First-principles data

Crystal & Symmetry & Case & Method & Remark & Result & lab value \\
\hline
AgAuN4Te2 & P-1 & +0.75% uniaxial strain along [010] & HSE06+D3 & - & lattice parameter a 4.052 Å; unit-cell edge length b 6.537 Å; cell length c 8.590 Å; ρ$_{calc}$ 4.550 g/cm³; nearest-neighbor distance averaged over all atoms 1.848 Å; shortest bond length from Te to its first coordination sphere 2.564 Å & - \\
AsGaIn$_{2}$Sb$_{2}$ & I$\bar{4}$m2 & - & DFT (r2SCAN) & - & lattice parameter a 4.427 Å; cell length c 18.86 Å; ρ$_{calc}$ 5.551 g/cm³; nearest-neighbor distance averaged over all atoms 2.672 Å & - \\
Cs$_{3}$RbTe$_{2}$ & P$\bar{4}$m2 & +0.75% (001) biaxial strain & DFT (r2SCAN) & - & lattice parameter a 6.320 Å; cell length c 8.807 Å; ρ$_{calc}$ 3.490 g/cm³; nearest-neighbor distance averaged over all atoms 3.841 Å; shortest bond length from Rb to its first coordination sphere 3.820 Å; first-shell Rb bond distance (max.) 3.820 Å & - \\
K$_{2}$Mg$_{2}$O$_{7}$Si$_{2}$ & P$\bar{3}$1m & pressure: 1.5 GPa & hybrid DFT (HSE06) & - & lattice parameter a 5.069 Å; cell length c 6.566 Å; ρ$_{calc}$ 3.353 g/cm³; nearest-neighbor distance averaged over all atoms 1.875 Å; shortest bond length from K to its first coordination sphere 2.729 Å; first-shell K bond distance (max.) 3.380 Å & - \\
AuInNi$_{2}$ & F222 & - & DFT-PBEsol & - & lattice parameter a 5.393 Å; unit-cell edge length b 5.396 Å; cell length c 7.822 Å; ρ$_{calc}$ 12.52 g/cm³; nearest-neighbor distance averaged over all atoms 2.696 Å; average distance from Ni to its 12 nearest neighbors 2.720 Å & - \\
AlN$_{2}$Sc & C2/m & under uniaxial strain of +2% in the [100] direction & DFT (r2SCAN) & - & lattice parameter a 10.27 Å; unit-cell edge length b 3.030 Å; cell length c 5.272 Å; ρ$_{calc}$ 4.111 g/cm³; nearest-neighbor distance averaged over all atoms 2.102 Å; shortest bond length from Sc to its first coordination sphere 2.132 Å & - \\
GePd$_{6}$Si$_{2}$ & P$\bar{6}$ & - & DFT (r2SCAN) & - & lattice parameter a 6.549 Å; cell length c 3.495 Å; ρ$_{calc}$ 9.813 g/cm³; nearest-neighbor distance averaged over all atoms 2.481 Å & - \\
AgCNO & Cmcm & - & HSE06+D3 & doubtful: two programs disagree under rVV10 & lattice parameter a 4.019 Å & a = 3.88, b = 10.752, c = 5.804 Å (crystal structure redetermination, on the paper's own axes) \\
Hf$_{2}$MnRh & P4/mmm & - & DFT (r2SCAN) & - & lattice parameter a 3.191 Å; cell length c 6.391 Å; ρ$_{calc}$ 13.13 g/cm³; nearest-neighbor distance averaged over all atoms 2.744 Å & - \\
Nb$_{2}$Ti$_{6}$VZn$_{3}$ & Cmmm & - & DFT (r2SCAN) & - & lattice parameter a 4.543 Å; unit-cell edge length b 13.66 Å; cell length c 6.209 Å; ρ$_{calc}$ 6.207 g/cm³; nearest-neighbor distance averaged over all atoms 2.720 Å; shortest bond length from V to its first coordination sphere 2.699 Å & - \\
Au$_{3}$Pt & C2/m & +1.2% (001) biaxial strain & DFT (r2SCAN) & - & lattice parameter a 9.620 Å; unit-cell edge length b 2.975 Å; cell length c 4.857 Å; ρ$_{calc}$ 19.21 g/cm³; nearest-neighbor distance averaged over all atoms 2.838 Å; shortest bond length from Pt to its first coordination sphere 2.843 Å & - \\
C$_{6}$MoSi$_{5}$ & P3m1 & - & DFT (r2SCAN) & - & lattice parameter a 3.090 Å; cell length c 15.61 Å; ρ$_{calc}$ 3.968 g/cm³; nearest-neighbor distance averaged over all atoms 1.897 Å & - \\